Computed values

Ca3La3Sb4 (Cmmm)
functional: r2SCAN meta-GGA
density: 5.25 g/cm³
energy above competing phases: 37 meV/atom
cohesive energy: 4.05 eV/atom
states at Fermi level: 0.21 per eV per atom

orthorhombic NpCuRbS3 (Cmcm, No. 63)
functional: r2SCAN meta-GGA
net moment: 0.50 μB per atom

tetragonal GaCuTh (I41md, No. 109)
functional: DFT (PBEsol)
computed band gap: 0.00 eV

AgFe2VO6 (Fdd2)
functional: DFT (PBE)
energy of formation: -1.48 eV per atom

tetragonal VFe2O4F2 (P42/mnm, No. 136)
functional: r2SCAN+U
volume: 10.6 Å³ per atom

SiF4 (I-43m)
functional: DFT (PBE)
density: 1.76 g/cm³
energy above competing phases: -3150 meV/atom
cohesive energy: 4.99 eV/atom
experiment: SiF4 (phase not stated): density 2.133 g/cm³ (90 K)

cubic Ni2Y (Fd-3m, No. 227)
functional: DFT (PBE)
computed band gap: 0.00 eV

PbO (Pmn21)
functional: HSE06+D3
net moment: 0.00 μB per atom

MgRh6As4 (P-6m2)
functional: DFT (PBE)
net moment: 0.00 μB per atom

triclinic CrLiB2O5 (P-1, No. 2)
functional: r2SCAN+U
largest atomic moment: 2.38 μB
magnetisation: 0.00 T
lead of parallel spins over the best other order: -3 meV per magnetic atom

orthorhombic Au2Li (Pnma, No. 62)
functional: r2SCAN meta-GGA
net moment: 0.00 μB per atom

hexagonal RuCsO3 (P-6m2, No. 187)
functional: r2SCAN+rVV10
volume: 17.2 Å³ per atom

orthorhombic AgNO3 (Pnma, No. 62)
functional: DFT (PBEsol)
volume: 13.5 Å³ per atom
experiment: AgNO3 (Pbca): volume 12.97 Å³/atom (diffraction)

tetragonal Au2NaSi2 (I4/mmm, No. 139)
functional: r2SCAN meta-GGA
net moment: 0.00 μB per atom

rhombohedral La3Li3Sb4 (R-3m, No. 166)
functional: r2SCAN meta-GGA
density: 5.47 g/cm³
energy above competing phases: 0 meV/atom
cohesive energy: 3.91 eV/atom

cubic ZrIn2Cl6 (Fm-3m, No. 225)
functional: r2SCAN+rVV10
net moment: 0.00 μB per atom